Task: estimate the DFT (PBE) result for AlSc4N5 (R-3m).
Answer: formation energy per atom -1.71 eV/atom

Q: What does MACE-MPA-0 (machine-learned potential) give for NaNbO3 (R3m) (+0.8% biaxial strain in the (0001) plane)?
A: The ΔE vs. the undeformed cell is 1.208 meV per atom and the average in-plane stress (tensile positive) is 1.825 GPa.

Task: estimate the SevenNet-l3i5+D3(BJ) (machine-learned potential) result for TiMg$_2$SiO$_6$ (#146).
Answer: arithmetic mean of the Voigt and Reuss shear moduli 92.96 GPa, aggregate Young's modulus Y (VRH) 239.3 GPa, elastic stiffness c11 363.1 GPa, elastic stiffness c12 162.7 GPa, elastic stiffness c13 95.57 GPa and elastic stiffness c33 283.9 GPa

Q: What does SevenNet-l3i5 (machine-learned potential) give for TaPb$_2$ScO$_6$ (#123) (Pmmm prior to relaxation)?
A: The relative total energy (P4/mmm phase taken as zero) is 0.00 meV per atom.

Task: estimate the r2SCAN meta-GGA result for ZrGe$_2$SiO$_8$ (#44) (under 4 GPa).
Answer: electron effective mass 0.34 m0

Task: estimate the PET-OMAD-S (machine-learned potential) result for GeSiCSn (#25).
Answer: cell volume per atom 18.1 Å³ per atom

Q: What does PBE+U give for Sn$_3$AgEu$_5$ (#193)?
A: The net magnetization is 4.04 μB/atom.

Q: What does PET-OMAD-S (machine-learned potential) give for ordered In$_{0.875}$Al$_{0.125}$As (#25)?
A: The formation energy per atom is -0.22 eV/atom.

Task: estimate the DFT (PBE) result for Y3Ni6Si2 (Im-3m) (-1.2% uniaxial strain along [111]) (remark: doubtful).
Answer: mean transverse strain ε$_{trans}$ 0.241 %

Task: estimate the vdW-DF-cx result for α-PbO.
Answer: cell volume per atom 20.4 Å³ per atom
When PbO (P4/nmm) is measured, the volume is 19.68 Å³/atom (77 K, diffraction).

Q: What does DFT (PBE) give for a two-dimensional crystal of SnO?
A: The IP is 5.48 eV.

Task: estimate the MACE-MPA-0 (machine-learned potential) result for Ru2Co4NiPt (P2/m) (+3% biaxial strain in the (010) plane).
Answer: ΔE vs. the undeformed cell 27.23 meV per atom and average in-plane stress (tensile positive) 11.06 GPa

Q: What does DFT (PBE) give for ordered In$_{0.5}$Al$_{0.5}$Sb (#160)?
A: The cell volume per atom is 32.9 Å³ per atom.

Task: estimate the TPSS result for WC-type NbN.
Answer: average DOS within approximately ±0.2 eV of the Fermi level 0.106 states/eV per atom

Q: What does DFT-LDA give for PbGeBr$_2$I$_2$ (#166)?
A: The formation energy per atom is -1.11 eV/atom.

Task: estimate the r2SCAN meta-GGA result for hexagonal La$_2$O$_3$.
Answer: arithmetic mean of the Voigt and Reuss shear moduli 42.74 GPa, aggregate Young's modulus Y (VRH) 114.8 GPa, elastic stiffness c11 212.4 GPa, elastic stiffness c12 127.0 GPa and elastic stiffness c13 85.19 GPa